Calculated properties

compound	symmetry	case	method	remark	result	experimental value
strontium ruthenium arsenide SrRu$_2$As$_2$	I4/mmm	[100] axis strained uniaxially by -3%	DFT-PBEsol	without LO-TO splitting	highest Γ-point phonon frequency 291 cm-1	-
yttrium indium gallium oxide Y$_2$InGaO$_6$	R3	-	DFT-PBEsol	-	effective mass of electrons 0.34 m₀	-
cadmium zinc gallium oxide CdZnGa$_4$O$_8$	F$\bar{4}$3m	under 20 GPa	PET-MAD-S 1.6 (machine-learned potential)	-	volume 10.0 Å³ per atom	-
cobalt hafnium zirconium silicide Co$_4$HfZrSi$_4$	Cmmm	strained +2.25% in shear between [001] and [100]	PET-OMat-S (machine-learned potential)	-	strain energy 1.713 meV atom⁻¹; shear stress 1.795 GPa	-
hcp metallic silver	-	(0001) plane strained biaxially by -1.2%	GFN1-xTB (tight binding)	-	volume 18.7 Å³ per atom	unstrained Ag (P63/mmc): volume = 17.81 Å³/atom (diffraction)
hexagonal GST147	-	[0001] axis strained uniaxially by +0.5%	DFT (LDA)	-	strain energy 0.095 meV atom⁻¹; uniaxial stress (tension positive) 0.202 GPa	-
MoSSe	-	sheet, +1% biaxial strain in its plane	DFT-PBEsol	doubtful	CBM depth below vacuum 3.77 eV	-
magnesium zinc oxide MgZn$_5$O$_6$	Cm	-	WC	-	calculated band-gap energy 1.06 eV	-